## Ta₂SrCs₂O₇ in I4/mmm
r2SCAN+rVV10 results
atomic volume: 15.9 Å³ per atom

## In₃Rh₅ in Cmmm
DFT (r2SCAN) results
atomic volume: 15.8 Å³ per atom

## Rb2CdSnS4 in C2/c
DFT (r2SCAN) results
atomic volume: 30.3 Å³ per atom

## Ti₂Cs₃ON₃ in Pnma
DFT (r2SCAN) results
atomic volume: 23.2 Å³ per atom

## Mo₇Hf in C2/m
DFT (r2SCAN) results
atomic volume: 16.1 Å³ per atom

## Mg₃Sc₉O₂ in P3̄m1
DFT (r2SCAN) results
atomic volume: 19.9 Å³ per atom

## GeO2 in C2/c
hybrid DFT (HSE06) results
atomic volume: 13.4 Å³ per atom
lab value: GeO2 (P42/mnm): volume 9.21 Å³/atom (diffraction)

## cobalt sulfarsenide (CoAsS) in P2₁3
r2SCAN+rVV10 results
atomic volume: 14.2 Å³ per atom
lab value: CoAsS (Pca21): volume 14.49 Å³/atom (diffraction)

## HfCuTe₂ in P3m1
DFT (r2SCAN) results
atomic volume: 25.3 Å³ per atom

## AgIn2O4 in Fd-3m
DFT (r2SCAN) results
atomic volume: 14.0 Å³ per atom

## B2 cobalt aluminide, non-spin-polarized
DFT (r2SCAN) results
atomic volume: 11.2 Å³ per atom

## PbSnP4N8 in R3m
r2SCAN+rVV10 results
atomic volume: 13.8 Å³ per atom

## Nb₂CsSb₂ in P3̄m1
r2SCAN+rVV10 results
atomic volume: 29.9 Å³ per atom

## ordered MgHf₀.₅Zr₀.₅O₃ in R3
hybrid DFT (HSE06) results
atomic volume: 11.5 Å³ per atom

## Ga₄Sc₂O₉ in P3̄c1
DFT (r2SCAN) results
atomic volume: 10.3 Å³ per atom

## Mo₂HgTe₄ in P3̄m1
r2SCAN+rVV10 results
atomic volume: 26.4 Å³ per atom